TaVO5 (space group I4mm); DFT-PBE; computed minimum direct energy gap 0.159 eV
HfWSi4 (space group Amm2); PET-OMat-S (machine-learned potential); enthalpy of formation -0.22 eV/atom
MgCd2ZnSe4 (space group Amm2); DFT-PBEsol; maximum distance from Cd to its first-shell neighbors 2.646 Å
InGaS2, isolated sheet, same cell size and shape as InGaSe2; WC; average electron effective mass 0.20 m_0
rock salt CuO; DFT-PBEsol; mean atomic volume 9.2 Å3/atom [measured: CuO (C2/c): volume = 9.85 Å³/atom (diffraction)]
Pb4SSeTe2 (space group C2/m), +0.75% uniaxial strain along [100]; DFT (LDA) (remark: doubtful: the gap is so narrow that the bands may be inverted); average electron effective mass 0.11 m_0
SnPt2Te6 (space group P-3m1); PBE+D3(BJ); DOS near E_F (about ±0.2 eV) 0.449 states/eV per atom
Y2GaN3 (space group Cm); PET-OMAD-S (machine-learned potential); G_VRH 39.06 GPa; Hill-averaged Young's modulus 106.5 GPa; Poisson's ratio (Voigt–Reuss–Hill average) 0.363; polycrystalline longitudinal elastic wave velocity v_l 5.825 km s⁻¹; isotropic aggregate V_S 2.703 km s⁻¹; Debye characteristic temperature from elastic data 367.6 K
W4Se3Te5 (space group Pm), biaxial ε_∥ = +1%, (001) plane; PBE+D3(BJ); DOS near E_F (about ±0.4 eV) 0.277 states/eV per atom; strain energy E_s 2.630 meV atom⁻¹; mean in-plane stress (negative in compression) 1.907 GPa
NaLaZr2O6 (space group Amm2); DFT-PBEsol (remark: doubtful); average electron effective mass 0.80 m_0
LiInO2 (space group P4/nmm); r2SCAN+D3(BJ); computed energy band gap 1.65 eV [measured: LiInO2 (I41/amd): optical gap = 4.0 eV (from a Tauc plot, at an unstated temperature, by diffuse reflectance, on a powder)]
BaS (space group P63/mmc), initial structure: wurtzite; PET-OMAD-S (machine-learned potential); mean atomic volume 38.7 Å3/atom [measured: BaS (Fm-3m): volume = 32.58 Å³/atom (diffraction)]
IrCo (space group R-3m); DFT-PBEsol; DOS near E_F (about ±0.4 eV) 1.288 states/eV per atom; largest single-site spin moment (m_max) 1.449 Bohr magnetons
AlF3 (space group Pm-3m), -1.5% uniaxial strain parallel to [001]; GW (G0W0 from LDA); computed minimum direct energy gap 13.46 eV [measured: unstrained AlF3 (R-3c): band gap = 11.0 eV (approximate value)]
InGa2AlP4 (space group Amm2), (100)-plane biaxial strain: -3%, cell clamped out of plane; GFN1-xTB (tight binding); strain energy E_s 23.22 meV atom⁻¹; mean in-plane stress (negative in compression) -5.789 GPa
KTlBr2 (space group P-3m1); MACE-MPA-0 (machine-learned potential); enthalpy of formation -1.43 eV/atom